Computed values

(PBr3)(P4O9) (space group R3m)
functional: r2SCAN+D3
net moment: 0.00 μB per atom

HfMnP (space group P-62m)
functional: DFT (r2SCAN)
remark: the magnetic order is undecided
net moment: 0.00 μB per atom
lab value: HfMnP (orthorhombic TiNiSi-type, Pnma): saturation moment per atom 0.6667 μB (2 K, magnetometry)